Simulation summary

1. Ge3O12Pb3W (space group R3, #146): GGA-PBEsol lattice constant a 11.42 Å, lattice constant c 8.642 Å, density 6.204 g/cm³, mean distance to the nearest neighbour 1.862 Å
2. Mn-Fe-Al compound MnFe2Al (space group I4/mmm, #139): GGA-PBE magnetic moment 0.0 μB per atom; vs experimental value: MnFe2Al (Fm-3m): saturation moment per atom = 0.295 μB (spontaneous magnetisation)
3. niobium oxide Nb5O12 (space group C2, #5): GGA-PBEsol computed band gap 0.0 eV
4. CdZnS2 (space group Pm), -0.75% biaxial strain in the (001) plane: GGA-PBEsol lattice constant a 6.808 Å, lattice constant b 3.910 Å, lattice constant c 13.24 Å, density 4.625 g/cm³, mean distance to the nearest neighbour 2.375 Å, shortest distance from Cd to its first shell of neighbours 2.465 Å
5. scandium copper indium oxide ScCu2InO4 (space group P-3m1, #164), -1% biaxial strain in the (0001) plane: GGA-PBE energy relative to the unstrained cell 1.891 meV/atom, mean in-plane stress, positive in tension -2.012 GPa
6. MoSe2Te2W (space group P3m1, #156): GLLB-SC computed smallest direct gap 1.354 eV
7. La-Au-Ag-Ga compound La2Au4AgGa (space group R-3m, #166): GGA-PBE density of states within about 0.2 eV of the Fermi level 0.513 states/eV per atom
8. Mn-Ni-Zn compound Mn2NiZn (space group P4/mmm, #123): GGA-PBE magnetic moment 1.8 μB per atom
9. lunar caustic (AgNO3) (space group R-3c, #167), on the lattice of NaNO3: GGA-PBE computed smallest direct gap 1.649 eV
10. Li6NI3 (space group I4/m): r²SCAN volume 22 Å³ per atom
11. Fe2PtCo (space group Pmmm): GGA-PBEsol density of states within about 0.2 eV of the Fermi level 1.075 states/eV per atom, mean Fermi velocity 2.948 10⁵ m/s, spin polarisation near the Fermi level -53.29 %, largest spin moment on one atom 2.659 μB
12. GeIn2STe3, 2D form: DFT-LDA density of states within about 0.2 eV of the Fermi level 0.287 states/eV per atom
13. ClMnPZn, 2D form: GGA-PBE (remark: not the ground state) formation energy -0.3 eV per atom
14. Ta-Ga compound Ta3Ga (space group Cmmm, #65): LAK formation energy -0.1 eV per atom
15. NbMnCo3Cu3 (space group P-4m2): SevenNet-l3i5 (machine-learned potential) (remark: without LO-TO splitting) highest zone-center phonon 242 cm⁻¹
16. AgCuAl (space group I4mm), at 16 GPa: r²SCAN density of states within about 0.2 eV of the Fermi level 0.196 states/eV per atom, mean Fermi velocity 11.64 10⁵ m/s
17. Bi2ScLuO6 (space group P3m1): GGA-PBE formation energy -2.2 eV per atom
18. titanium tungsten oxide TiWO5 (space group Cc, #9): GGA-PBE volume 12 Å³ per atom
19. InTe, sheet: AM05 electron affinity 3.8 eV
20. ordered SnSe1.5Te0.5 (space group P3m1, #156): r2SCAN+D3(BJ) formation energy -0.1 eV per atom
21. Ga3O4Cl (space group P4/mmm): GGA-PBE computed band gap 0.0 eV
22. B1 indium mononitride: GGA-PBE shear modulus (Hill average) 95.46 GPa, Young's modulus (Hill average) 239.0 GPa, elastic constant C11 252.0 GPa, elastic constant C12 114.6 GPa, elastic constant C44 119.0 GPa
23. monoclinic HfO2 (space group P21/c): GGA-PBE density 9.863 g/cm³, mean distance to the nearest neighbour 2.089 Å, lattice constant a 5.164 Å, lattice constant b 5.208 Å, lattice constant c 5.346 Å, β of the conventional cell 99.65 °; vs experimental value: density = 10.108 g/cm³ (monoclinic, baddeleyite type, 298 K, X-ray density), a = 5.117, b = 5.175, c = 5.291 Å (on the paper's own axes)
24. CHf2N3W2 (space group P-6m2, #187): LAK density of states within about 0.2 eV of the Fermi level 0.430 states/eV per atom